- orthorhombic Cd3SSeTe (Imm2): PET-OMAD-S (machine-learned potential) formation energy -0.50 eV per atom
- ZrHfTiGeO$_8$ (Pm): revPBE (remark: doubtful: it includes the strain energy of another functional's geometry) formation energy -2.65 eV per atom
- In2Al3Ga3As8 (C2): SCAN (remark: doubtful: it includes the strain energy of another functional's geometry) formation energy -0.43 eV per atom
- Sb$_2$GaAl$_2$As$_5$ (Cm): DFT-PBEsol formation energy -0.06 eV per atom
- ordered AlP$_{0.2}$As$_{0.6}$Sb$_{0.2}$ (Imm2): PET-MAD-S 1.6+D3(BJ) (machine-learned potential) formation energy -0.52 eV per atom
- Al$_4$AsP$_3$O$_{16}$ (I$\bar{4}$): MACE-MPA-0 (machine-learned potential) formation energy -2.67 eV per atom
- Co$_4$Ni$_2$PtCu$_5$ (Pmm2): PET-OMat-S (machine-learned potential) formation energy 0.07 eV per atom
- CsCl-type CaCd: RPBE (remark: doubtful: it includes the strain energy of another functional's geometry) formation energy -0.35 eV per atom
- Ti$_7$CN$_6$ (R$\bar{3}$m): optB86b-vdW (remark: doubtful: it includes the strain energy of another functional's geometry) formation energy -1.82 eV per atom
- La$_2$PI$_2$ (P$\bar{3}$m1): PET-MAD-S 1.6 (machine-learned potential) (remark: doubtful: it includes the strain energy of another functional's geometry) formation energy -1.93 eV per atom
- LaY$_3$N$_4$ (Pm$\bar{3}$m): DFT-PBEsol formation energy -1.69 eV per atom
- Ga$_3$AlN$_3$P (P3m1): DFT-PBEsol formation energy -0.46 eV per atom
- InGaNSb (R3m): PBEsol+D3(BJ) (remark: doubtful: it includes the strain energy of another functional's geometry) formation energy 0.10 eV per atom
- ordered Sn$_{0.25}$Ge$_{0.25}$Si$_{0.5}$O$_2$ (P1): SCAN (remark: doubtful: it includes the strain energy of another functional's geometry) formation energy -2.30 eV per atom
- BaIn2SiGe (I4mm): DFT-PBEsol formation energy -0.28 eV per atom
- ordered Al$_{0.75}$In$_{0.25}$N (Pmmm): WC formation energy -0.81 eV per atom
- ZrHfBrCl5 (Cm): PET-MAD-S 1.6 (machine-learned potential) (remark: doubtful: it includes the strain energy of another functional's geometry) formation energy -1.97 eV per atom
- L10 NiFe: PET-OMat-S (machine-learned potential) formation energy -0.06 eV per atom
- CaPb$_3$I$_8$ (P$\bar{3}$m1): DFT (LDA) (remark: doubtful: it includes the strain energy of another functional's geometry) formation energy -1.20 eV per atom
- SnSi$_2$ (I$\bar{4}$m2): DFT-PBE formation energy 0.15 eV per atom
- MgAg (Pm-3m): revPBE formation energy -0.26 eV per atom; vs expt.: formation enthalpy -36.9 kJ/mol (at 273 K, by solution calorimetry)
- ordered BaZr$_{0.5}$Ti$_{0.5}$O$_3$ (P4mm): MACE-MPA-0+D3(BJ) (machine-learned potential) formation energy -3.39 eV per atom
- AgAlSeTe (Cc): PET-OMat-S (machine-learned potential) formation energy -0.49 eV per atom
- HfSSe (Cm): PET-OMat-S+D3(BJ) (machine-learned potential) formation energy -1.52 eV per atom